First-principles data

ZrGeSi2O8 [C2/m, monoclinic], biaxial ε_∥ = +2.4%, (001) plane
functional: HSE06@PBE
calculated energy gap: 4.91 eV

cubic barium zirconate, input structure in space group P4mm
functional: GW (G0W0 from PBE)
calculated energy gap: 4.52 eV
experiment: band gap = 5.0 eV (perovskite, powder, optical spectroscopy)

RbGeBr2I [P4/mmm], at 8 GPa
functional: DFT-PBE
calculated energy gap: 0.00 eV

AgIn3 [P-6m2]
functional: DFT-PBE
calculated energy gap: 0.00 eV

ordered LiTa0.5Nb0.5O3 [R3, rhombohedral]
functional: DFT-PBE
calculated energy gap: 3.55 eV

shandite Co3Sn2S2
functional: TASK
calculated energy gap: 0.00 eV
experiment: band gap = 0 eV (metallic, no gap)

stannous chloride (SnCl2), two-dimensional structure, same cell size and shape as PbCl2
functional: DFT-PBEsol
calculated energy gap: 2.12 eV

Sr2ScTaO6 [P4/mmm, tetragonal], +1.8% shear deformation between [110] and [001]
functional: DFT-PBEsol
calculated energy gap: 1.33 eV